monoclinic potassium sodium thallium fluoride K₃Na₂TlF₆ in #12 by r2SCAN => electrons per atom (filled shells, F 2p) 5.8, band centre from the valence band top (filled shells, F 2p) -2.48 eV
monoclinic Ag-Zn-Al compound Ag₂Zn₃Al₃ in #12 by r2SCAN => plasma frequency 6.99 eV, rms Fermi velocity 10.8 ×10⁵ m/s, resistivity times mean free path 11.6 ×10⁻¹⁶ Ω m², lowest plasma frequency 4.86 eV, highest plasma frequency 8.23 eV, resistivity times mean free path along best axis 8.71 ×10⁻¹⁶ Ω m²
C4H2OS4 in P21/c by r2SCAN+rVV10 => volume 14.5 Å³ per atom; vs observed: volume 15.27 Å³/atom (293 K, diffraction)
rhombohedral cobalt aluminum oxide CoAlO₃ in #148 by r2SCAN+U => electrons per atom (filled shells, Co 3d) 7.2, band centre from the valence band top (filled shells, Co 3d) -1.78 eV, electrons per atom (filled shells, Al 3p) 0.6, band centre from the valence band top (filled shells, Al 3p) -4.32 eV, electrons per atom (filled shells, O 2p) 5.1, band centre from the valence band top (filled shells, O 2p) -3.18 eV
tetragonal calcium cobalt gallium germanide Ca₂CoGa₄Ge₂ in #139 by r2SCAN => states at the Fermi level 0.23 per eV per atom
orthorhombic K-Li-Bi compound KLi₂Bi in #59 by r2SCAN+rVV10 => hole mass (along a) 0.14 m_e, hole mass (along b) 0.76 m_e, hole mass (along c) 6.0 m_e
orthorhombic Sr-Ga-Sn compound Sr₂GaSn in #38 by r2SCAN => electrons per atom (filled shells, Ga 4s) 1.5, band centre from the Fermi level (filled shells, Ga 4s) -5.69 eV, electrons per atom (filled shells, Ga 4p) 2.8, band centre from the Fermi level (filled shells, Ga 4p) -1.41 eV, electrons per atom (filled shells, Sn 5s) 1.5, band centre from the Fermi level (filled shells, Sn 5s) -6.96 eV
monoclinic SiC₂N₆H₁₂F₆ in #12 by r2SCAN+rVV10 => nearest neighbours (N–H) 1.01 Å, nearest neighbours (C–N) 1.33 Å, nearest neighbours (Si–F) 1.69 Å